Simulation summary

- KLaTi2O6 (Amm2): DFT (PBEsol) (remark: doubtful: it includes the strain energy of another functional's geometry) formation energy -3.2 eV/atom
- L12 Fe3Ga, uniaxial strain ∥ [001]: +1.5%: DFT (PBEsol) volume 12 Å³/atom; vs experiment: unstrained Fe3Ga (Pm-3m): volume = 12.45 Å³/atom (diffraction)
- VCo3N (Pm-3m): DFT (PBEsol) density of states within about 0.2 eV of the Fermi level 1.146 states/eV per atom, spin polarisation near the Fermi level 36.33 %, largest spin moment on one atom 1.277 μB
- tetragonal SRO (I4/mcm, tetragonal), uniaxial strain ∥ [110]: +2%: DFT (PBE) net magnetic moment 0.4 μB/atom; vs experiment: unstrained SrRuO3 (GdFeO3-type orthorhombic perovskite, Pnma): saturation moment per atom = 0.32 μB (approximate)
- In7AlP7As (Pm, monoclinic): HSE06@PBE calculated band gap 1.3 eV
- Ru5GeSi2 (P2/m, monoclinic): MACE-MPA-0 (machine-learned potential) lowest optical phonon at the zone centre (negative if imaginary) 77.52 cm⁻¹
- LiLaVAs2 (Pmmm, orthorhombic), (100) biaxial strain, ε∥ = +3.6%, ε⊥ = 0: rSCAN density of states within about 0.2 eV of the Fermi level 0.563 states/eV per atom, spin polarisation near the Fermi level 19.50 %, largest spin moment on one atom 2.318 μB
- ErTaC2 (R-3m, rhombohedral): r2SCAN meta-GGA formation energy -0.6 eV/atom
- vanadium ditelluride, 2D form: HSE06 hybrid DFT (remark: doubtful: this k-mesh is coarse for a metal) work function 5.2 eV
- YCo5 (P6/mmm), -0.5% biaxial strain in the (0001) plane: SevenNet-l3i5 (machine-learned potential) energy relative to the unstrained cell 0.446 meV/atom, mean in-plane stress, positive in tension -1.042 GPa
- Zn2Hg2Se3Te (Pm), at 2 GPa: PET-MAD-S 1.6+D3(BJ) (machine-learned potential) volume 26 Å³/atom
- In4PAsSb2 (R3m), +1% biaxial strain in the (0001) plane: DFT (PBEsol) volume 31 Å³/atom